* Cu3AgP4Se4 in Pm: HSE computed bandgap 0.00 eV
* TaCo2Ni, (100) film, about 9 Å thick, with Ir for the outermost Co: HISS computed bandgap 0.00 eV
* tetragonal ZnAg3Y4 in P4/mmm, (110) surface, 5.0 Å film: GGA-PBEsol (remark: doubtful) density of electronic states g(E) within roughly 0.2 eV on either side of the Fermi level 1.160 states/eV per atom
* monoclinic SnRuLa in C2/m: r²SCAN shortest nearest-neighbor distance 2.619 angstrom
* LaIrSn in P-62m, (10-10) surface, 12.9 Å film: r2SCAN+SOC density of electronic states g(E) within roughly 0.2 eV on either side of the Fermi level 0.714 states/eV per atom
* orthorhombic Sn4TiPd3La2 in C222, substitutional In on the Sn site (site 2 of 3), 1 in 12: HSE (remark: doubtful: it includes the strain energy of another functional's geometry) substitution energy 0.11 eV
* PbAt2 in R-3m, sheet, 2 layers: rVV10 conduction band minimum below the vacuum level 4.16 eV
* 1T-PtSe2 in P-3m1, neutral N interstitial, 27-atom cell: vdW-DF-C09 density of electronic states g(E) within roughly 0.4 eV on either side of the Fermi level 0.233 states/eV per atom
* HfZrSn in P4/nmm: HSE (remark: doubtful: it includes the strain energy of another functional's geometry) formation energy -0.46 eV per atom
* orthorhombic CuPt5 in Cmmm, neutral missing Cu atom, 36-atom cell: vdW-DF-C09 density of electronic states g(E) within roughly 0.4 eV on either side of the Fermi level 1.091 states/eV per atom
* triclinic Ga11PdCa in P-1, neutral missing Ga atom (12-fold site), 26-atom cell: rev-vdW-DF2 density of electronic states g(E) within roughly 0.4 eV on either side of the Fermi level 0.359 states/eV per atom
* monoclinic ZnCd3S4 in Cm: r²SCAN direction-averaged hole mass mh (harmonic mean) 0.391 m₀
* monoclinic PbLi2Rb2O4 in C2/m, (010) surface, 5.1 Å film: HSE E_vac − EF 3.61 eV
* monoclinic Hg2Cd4Se3Te3 in Pm, neutral missing Hg atom (site 2 of 2), 24-atom cell, from the pure elements: LAK (remark: doubtful: it includes the strain energy of another functional's geometry) E_form 1.17 eV
* cubic BiCu4Mg in F-43m, substitutional Sn on the Bi site, 12.5% Sn: BEEF-vdW density of electronic states g(E) within roughly 0.4 eV on either side of the Fermi level 0.313 states/eV per atom
* tetragonal Al2MgO4 in I41/amd, substitutional Pt on the Al site, 1 in 8: vdW-DF-cx net spin magnetic moment per cell 1 Bohr magnetons, maximum spin magnetic moment on a single atom 0.559 Bohr magnetons
* tetragonal Zn4LaMg2 in I4/mmm, (100) surface, 3.5 Å film: optB88-vdW density of electronic states g(E) within roughly 0.2 eV on either side of the Fermi level 0.841 states/eV per atom
* tetragonal Na2KAsS4 in I-42m, neutral As antisite on the Na site, 32-atom cell: DD-PBE0 computed HOMO-LUMO energy gap ΔEHL 2.387 eV
* orthorhombic ZnTe in C222: LDA atomic volume 24.4 Å^3/atom; vs measured: ZnTe (F-43m): volume 28.08 Å³/atom (diffraction)
* tetragonal NiCo2Fe in P4mm: PET-OMat-S (machine-learned potential) compression modulus 165 GPa
* monoclinic CdMgSe2 in Cm, substitutional Te on the Se site (site 5 of 6), 1 in 18: HSE computed largest spacing between adjacent energy levels near the Fermi level 2.396 eV, computed HOMO-LUMO energy gap ΔEHL 2.396 eV
* tetragonal ScBa2O4 in I4/mmm, (100) surface, 10.3 Å film: HSE03 density of electronic states g(E) within roughly 0.2 eV on either side of the Fermi level 0.822 states/eV per atom
* Heusler GaCu2Sc in Fm-3m: GGA-PBEsol atomic volume 14.2 Å^3/atom; vs measured: volume 14.59 Å³/atom (diffraction)
* tetragonal CdAg2GeS4 in I-42m, (100) surface, 13.9 Å film: r2SCAN+rVV10 ionization potential 6.34 eV